First-principles data

AlCu2GaO4 (P-6m2, No. 187), 2/2 superlattice; hybrid DFT (HSE06); calculated band-gap energy 2.77 eV [observed: CuAl0.5Ga0.5O2 (alloy, R-3m): band gap = 2.84 eV (optical absorption)]
AlGaRe2Si2 (P4mm, No. 99), 1/1 superlattice; revPBE0; calculated band-gap energy 1.60 eV
NaPoS2 (I41/amd, No. 141); hybrid DFT (HSE06); calculated band-gap energy 0.00 eV
CGeMnZr (P-6m2, No. 187); DFT (PBEsol); calculated band-gap energy 0.00 eV
Cr10MoW (Pmma, No. 51), 2/2 superlattice; DFT (r2SCAN); calculated band-gap energy 0.00 eV
As2NiPtYb (P4/mmm, No. 123), 2/2 superlattice; hybrid DFT (HSE06); calculated band-gap energy 0.00 eV
NiSc (Pm-3m, No. 221); hybrid DFT (HSE06); calculated band-gap energy 0.00 eV
CNiRh2Sc (P4/mmm, No. 123); MS2; calculated band-gap energy 0.00 eV
V2CoIrNi2Si6 (Pc), 2 + 2 superlattice; PBE0; calculated band-gap energy 1.24 eV
L12 TiZn3 (Pm-3m); hybrid DFT (HSE06); calculated band-gap energy 0.00 eV
WB4 (Immm); r2SCAN+rVV10; calculated band-gap energy 0.00 eV
AsTa (I41md, No. 109); sX-LDA; calculated band-gap energy 0.00 eV
AuAlS2 (P3m1); DFT (r2SCAN); calculated band-gap energy 1.57 eV
PtSiGe (P4/mmm), 2 + 2 superlattice; OFR2; calculated band-gap energy 0.00 eV
MnO2Se2Sr2Zn (P3m1, No. 156); N12-SX; calculated band-gap energy 2.03 eV
Ge4NiPt (P2/m, No. 10), 1/1 superlattice; PBEsol+DMFT; calculated band-gap energy 0.00 eV